{"compound": "half-Heusler LuPtBi", "space_group": "F-43m, no. 216", "method": "SCAN", "cell parameter a [Å]": 6.567, "experiment": "a = 6.586 Å (295 K, powder X-ray diffraction refinement)"}
{"compound": "CsLu7Se11", "space_group": "Cmce, no. 64", "method": "PBE+D3", "cell parameter a [Å]": 15.763, "b-axis lattice constant [Å]": 13.777, "c-axis lattice parameter [Å]": 19.403, "experiment": "a = 15.849, b = 13.858, c = 19.509 Å (293 K, diffraction, on the paper's own axes)"}
{"compound": "chromium aluminium carbide MAX phase", "space_group": "P63/mmc, no. 194", "method": "revPBE+D3", "cell parameter a [Å]": 2.802, "c-axis lattice parameter [Å]": 12.560, "experiment": "a = 2.86, c = 12.82 Å (H phase)"}
{"compound": "pyrochlore La2Hf2O7", "space_group": "Fd-3m", "method": "PBEsol", "cell parameter a [Å]": 10.709, "experiment": "a = 10.792 Å (polycrystal, 295 K, synchrotron X-ray diffraction)"}
{"compound": "Tl4Nb2S11", "space_group": "P-1", "method": "PBE+D3", "remark": "D3 may have made this false", "cell parameter a [Å]": 8.099, "b-axis lattice constant [Å]": 8.854, "c-axis lattice parameter [Å]": 13.208, "α [°]": 71.01, "interaxial angle β [°]": 89.36, "γ [°]": 85.86}
{"compound": "scheelite-type barium molybdate(VI)", "space_group": "I41/a, no. 88", "method": "r²SCAN0", "cell parameter a [Å]": 5.595, "c-axis lattice parameter [Å]": 12.685, "experiment": "a = 5.62, c = 12.82 Å (scheelite, X-ray diffraction)"}
{"compound": "LaAl", "space_group": "Cmcm", "method": "r²SCAN+rVV10", "cell parameter a [Å]": 9.440, "b-axis lattice constant [Å]": 7.767, "c-axis lattice parameter [Å]": 5.727}
{"compound": "lithium triniobate (LiNb3O8)", "space_group": "P21/c, no. 14", "method": "r²SCAN+D4", "cell parameter a [Å]": 7.468, "b-axis lattice constant [Å]": 5.011, "c-axis lattice parameter [Å]": 15.287, "interaxial angle β [°]": 107.37, "experiment": "a = 7.459, b = 5.034, c = 15.27 Å (crystal structure determination, on the paper's own axes)"}
{"compound": "antifluorite dipotassium selenide", "method": "PBE0", "cell parameter a [Å]": 7.701, "experiment": "a = 7.68 Å (fluorite, X-ray diffraction)"}
{"compound": "zinc-blende CuCl", "space_group": "F-43m", "method": "revTPSS", "cell parameter a [Å]": 5.370, "experiment": "a = 5.406 Å (γ, cubic, 298 K)"}
{"compound": "NbN", "space_group": "Fm-3m", "method": "rev-vdW-DF2", "cell parameter a [Å]": 4.406, "experiment": "a = 4.41 Å (NaCl type (B1))"}
{"compound": "NaYbS2", "space_group": "R-3m", "method": "revPBE+D3", "cell parameter a [Å]": 3.889, "c-axis lattice parameter [Å]": 19.277, "experiment": "a = 3.902, c = 19.91 Å (α-NaFeO2 type, X-ray diffraction)"}
{"compound": "cadmium tin diphosphide chalcopyrite", "method": "AM05", "cell parameter a [Å]": 5.894, "c-axis lattice parameter [Å]": 11.585, "experiment": "a = 5.902, c = 11.514 Å (chalcopyrite)"}
{"compound": "spinel zinc thiochromite", "space_group": "Fd-3m, no. 227", "method": "r2SCAN", "cell parameter a [Å]": 10.006, "experiment": "a = 9.9 Å (spinel)"}
{"compound": "Sr2Co2O5", "space_group": "Ima2", "method": "vdW-DF2", "cell parameter a [Å]": 16.639, "b-axis lattice constant [Å]": 5.556, "c-axis lattice parameter [Å]": 5.465, "experiment": "a = 15.778, b = 5.574, c = 5.47 Å (diffraction, on the paper's own axes)"}
{"compound": "diiridium trisulfide (Ir2S3)", "space_group": "Pbcn, no. 60", "method": "BEEF-vdW", "cell parameter a [Å]": 8.572, "b-axis lattice constant [Å]": 6.082, "c-axis lattice parameter [Å]": 6.220}
{"compound": "scandium trichloride (ScCl3)", "space_group": "R-3, no. 148", "method": "vdW-DF-cx", "cell parameter a [Å]": 6.342, "c-axis lattice parameter [Å]": 18.009, "experiment": "a = 6.384, c = 17.78 Å (BiI3 type)"}
{"compound": "rutile-type osmium(IV) oxide", "method": "HSEsol", "cell parameter a [Å]": 4.466, "c-axis lattice parameter [Å]": 3.155, "experiment": "a = 4.51, c = 3.19 Å (tetragonal)"}
{"compound": "inverse spinel magnesium ferrite", "space_group": "Imma, no. 74", "method": "r2SCAN", "cell parameter a [Å]": 5.892, "b-axis lattice constant [Å]": 5.925, "c-axis lattice parameter [Å]": 8.328}
{"compound": "lithium fluoride (LiF)", "space_group": "Fm-3m, no. 225", "method": "PBEsol", "cell parameter a [Å]": 4.008, "experiment": "a = 4.026 Å (cubic, 298 K, asymmetric X-ray film method)"}
{"compound": "yttrium tritelluride (YTe3)", "space_group": "Cmcm, no. 63", "method": "PBE+D3", "cell parameter a [Å]": 4.234, "b-axis lattice constant [Å]": 25.165, "c-axis lattice parameter [Å]": 4.347}
{"compound": "C15 HoPt2", "method": "revPBE+D3", "cell parameter a [Å]": 7.557, "experiment": "a = 7.586 Å (diffraction)"}
{"compound": "Ba2InSbSe5", "space_group": "Cmc21, no. 36", "method": "RPBE", "cell parameter a [Å]": 4.389, "b-axis lattice constant [Å]": 19.674, "c-axis lattice parameter [Å]": 13.578, "experiment": "a = 4.305, b = 18.968, c = 13.034 Å (153 K, diffraction, on the paper's own axes)"}
{"compound": "antifluorite Rb2S", "space_group": "Fm-3m", "method": "AM05", "cell parameter a [Å]": 7.766, "experiment": "a = 7.65 Å"}
{"compound": "Ti3O5(OH)2", "space_group": "C2/m", "method": "vdW-DF2", "cell parameter a [Å]": 16.396, "b-axis lattice constant [Å]": 3.782, "c-axis lattice parameter [Å]": 9.702, "interaxial angle β [°]": 98.59}
{"compound": "CuP2", "space_group": "P21/c", "method": "vdW-DF-cx", "cell parameter a [Å]": 5.765, "b-axis lattice constant [Å]": 4.786, "c-axis lattice parameter [Å]": 7.471, "interaxial angle β [°]": 112.82, "experiment": "a = 5.8, b = 4.806, c = 7.526 Å (X-ray diffraction, on the paper's own axes)"}
{"compound": "PbTaSe2", "space_group": "P-6m2, no. 187", "method": "optB88-vdW", "cell parameter a [Å]": 3.480, "c-axis lattice parameter [Å]": 9.477, "experiment": "a = 3.447, c = 9.353 Å (295 K, powder X-ray diffraction)"}
{"compound": "B19 TiPd", "space_group": "Pmma", "method": "LDA", "cell parameter a [Å]": 4.483, "b-axis lattice constant [Å]": 2.724, "c-axis lattice parameter [Å]": 4.798, "experiment": "a = 4.55 Å (powder, X-ray diffraction, on the paper's own axes)"}
{"compound": "rock salt strontium monosulfide", "space_group": "Fm-3m, no. 225", "method": "r²SCAN+rVV10", "cell parameter a [Å]": 6.017, "experiment": "a = 6.02 Å (298 K)"}
{"compound": "DyNiSb", "space_group": "F-43m, no. 216", "method": "PBE+U", "cell parameter a [Å]": 6.374, "experiment": "a = 6.298 Å (powder)"}
{"compound": "scandium orthoaluminate perovskite", "method": "revTPSS", "cell parameter a [Å]": 5.246, "b-axis lattice constant [Å]": 7.225, "c-axis lattice parameter [Å]": 4.941, "experiment": "a = 5.231, b = 7.2, c = 4.936 Å (293 K, diffraction, on the paper's own axes)"}
{"compound": "TmPt3", "space_group": "Pm-3m", "method": "vdW-DF2", "cell parameter a [Å]": 4.229, "experiment": "a = 4.04 Å (diffraction)"}